Simulation summary

| Crystal | Space group | Case | Method | Remark | Result | measured |
|---|---|---|---|---|---|---|
| tetragonal Ga2NP | P-4m2, no. 115 | - | PBEsol | - | a-axis length 3.523 Å; c-axis length 4.954 Å; D_calc 4.981 g/cm^3; mean NN distance 2.099 Å | - |
| rhombohedral MgSiN2 (magnesium silicon nitride) | R3m, no. 160 | +3% (0001) biaxial strain, out-of-plane dimension fixed | PBE | - | lowest optical-branch frequency at the BZ center (negative for an imaginary mode) 212.4 cm-1 | - |
| cubic Bi2RuAlO6 | Fm-3m, no. 225 | - | PBEsol | - | E_f -1.5 eV atom⁻¹ | - |
| cubic ordered Sn0.25Si0.75C | P-43m, no. 215 | uniaxially strained by +0.8% along [111] | r2SCAN | without LO-TO splitting | ω_max(Γ) 803 cm-1 | - |
| rhombohedral NbPCl | R3m, no. 160 | - | PBE+D3(BJ) | - | E_f -0.6 eV atom⁻¹ | - |
| tetragonal Y2CoIn8 | P4/mmm, no. 123 | - | PBEsol | - | calculated energy gap 0.0 eV | band gap = 0 eV (a metal, no gap) |
| monoclinic Hf2TiVN4 | P2/m, no. 10 | - | PBE | - | electronic density of states near the Fermi level (within about 0.4 eV) 0.368 states/eV per atom; largest atomic spin magnetic moment 1.177 μ_B | - |
| monoclinic ScTaO4 (scandium orthotantalate) | C2/c, no. 15 | - | PBEsol | - | E_f -3.2 eV atom⁻¹ | - |
| MnTe | P63/mmc | at 4 GPa | PBE | - | net magnetic moment μ 1.9 μB per atom | - |
| tetragonal ZrTi3NbN5 | I4mm, no. 107 | - | PET-OMat-S (machine-learned potential) | - | Hill-averaged shear modulus GH 136.3 GPa; polycrystalline Young's modulus (Hill) 349.3 GPa; elastic constant C11 445.6 GPa; elastic constant C12 208.3 GPa; elastic constant C13 156.2 GPa; elastic constant C33 470.7 GPa | - |
| orthorhombic TiSiO4 (titanium orthosilicate) | Cmmm, no. 65 | - | PBEsol | - | calculated energy gap 1.0 eV | - |
| monoclinic CdSnSi2O7 | C2, no. 5 | - | PBEsol | doubtful: it includes the strain energy of another functional's geometry | E_f -2.2 eV atom⁻¹ | - |
| monoclinic Na2In2GeS6 | Cc, no. 9 | uniaxially strained by +1.5% along [100] | PBE | - | a-axis length 12.45 Å; lattice parameter b 7.971 Å; c-axis length 12.52 Å; D_calc 3.053 g/cm^3; mean NN distance 2.431 Å; d_min(Na–first shell) 2.793 Å | Na2In2GeS6 (Cc): a = 12.165, b = 7.821, c = 12.236 Å (single crystal, 293 K, single-crystal X-ray diffraction, on the paper's own axes); unstrained Na2In2GeS6 (monoclinic, Cc): density = 3.256 g/cm³ (from X-ray cell) |
| alpha-SnO | P4/nmm | -2% biaxial strain in the (001) plane | rVV10 | - | out-of-plane strain ε⊥ for the (001) orientation 2.056 % | - |
| Pd2CuSn | P-6m2 | - | RPBE | - | electronic density of states near the Fermi level (within about 0.2 eV) 0.407 states/eV per atom; average electron speed at the Fermi level 6.313 10⁵ m/s | - |
| Mn3GaN | Pm-3m | - | PBE | - | E_f -0.3 eV atom⁻¹ | - |
| Nb2TiVS8 | Cm | - | r2SCAN | - | electronic density of states near the Fermi level (within about 0.4 eV) 0.368 states/eV per atom; degree of spin polarisation around EF 34.32 %; largest atomic spin magnetic moment 1.552 μ_B | - |
| tetragonal ordered Sn0.5Ge0.5Te | P4/mmm, no. 123 | - | PET-OMAD-S (machine-learned potential) | - | ΔE relative to the R-3m configuration 22.93 meV atom⁻¹ | - |
| orthorhombic InGa2AlSb4 | Pmm2, no. 25 | - | PBEsol | - | bulk modulus 50 GPa | - |
| Ga3PAs2 | Cm | +1.2% uniaxial strain along [001] | GFN1-xTB (tight binding) | - | E_strain 0.782 meV atom⁻¹; σ_uniaxial (tensile > 0) 0.899 GPa | - |
| rhombohedral TiCrC2 | R-3m, no. 166 | uniaxially strained by -2.4% along [0001] | PBEsol | - | V/N 9 Å3/atom | - |
| TaRuO4 | P21/c | +3.6% uniaxial strain along [001], other dimensions held | PBEsol | - | mean NN distance 2.028 Å; d_min(Ta–first shell) 2.024 Å; longest Ta bond length in the first coordination shell 2.047 Å | - |
| beta-antimony dioxide | - | uniaxial strain ∥ [001]: +1.6%, transverse dimensions constant | HSE06@PBE | - | calculated energy gap 3.3 eV | unstrained SbO2 (Pna21): band gap = 3.26 eV (powder, UV-vis absorption at room temperature) |
| orthorhombic ordered TiGa0.25Al0.75 | Pmmm, no. 47 | - | PBE | - | lowest optical-branch frequency at the BZ center (negative for an imaginary mode) 128.4 cm-1 | - |
| hexagonal Ti6BiSb | P-6m2, no. 187 | - | SevenNet-l3i5 (machine-learned potential) | - | bulk modulus 114 GPa | - |
| orthorhombic BaCo4InO7 | Cmc21, no. 36 | - | r2SCAN | - | calculated gap between occupied and unoccupied bands at the sampled k-points (may overestimate the band gap, reported as 0 below 0.1 eV) 0.00 eV | - |
| orthorhombic BaLuO2I | Cmcm, no. 63 | fixed BaBiO2I cell | r2SCAN+D3(BJ) | - | calculated energy gap 3.3 eV | - |
| tetragonal Zn3SeTe2 | I-4m2, no. 119 | - | Stillinger-Weber (force field) | - | bulk modulus 67 GPa | - |
| BeZnSeTe | P3m1 | +3% biaxial strain in the (0001) plane | RPBE | - | mh* (harmonic average over directions) 0.306 m_0; E_strain 12.76 meV atom⁻¹; avg. in-plane stress (+ = tension) 2.773 GPa | - |
| rhombohedral Y3AlO6 | R3, no. 146 | - | PBEsol | - | V/N 12 Å3/atom | - |
| rhombohedral ordered Ti0.5Zr0.5O2 | R-3m, no. 166 | - | LDA | doubtful | electron effective mass 1.65 m_0 | - |
| orthorhombic ordered Sn0.5Si0.5O2 | Cmmm, no. 65 | - | MACE-MPA-0 (machine-learned potential) | - | lowest optical-branch frequency at the BZ center (negative for an imaginary mode) 145.4 cm-1 | - |